Q: What does DFT (PBEsol) give for BiO<sub>6</sub>PbPt (P312) (remark: without LO-TO splitting)?
A: The highest-frequency Γ mode without LO–TO splitting is 554 cm⁻¹.

Task: estimate the CHGNet 0.3.0 (machine-learned potential) result for HfPt<sub>10</sub>Ta (C2/m) (-3% equibiaxial strain in (001)) (remark: without LO-TO splitting).
Answer: highest-frequency Γ mode without LO–TO splitting 145 cm⁻¹

In experiments on CCuNS (R3m), the highest zone-centre phonon is 2173 cm⁻¹ (3-layer polytype, powder, Raman).
Task: estimate the DFT (PBEsol) result for 3R beta-CCuNS (R3m) (remark: without LO-TO splitting).
Answer: highest-frequency Γ mode without LO–TO splitting 2191 cm⁻¹

Task: estimate the hybrid DFT (HSE06) result for Cd2HgMgSe4 (Pmm2) (remark: without LO-TO splitting).
Answer: highest-frequency Γ mode without LO–TO splitting 281 cm⁻¹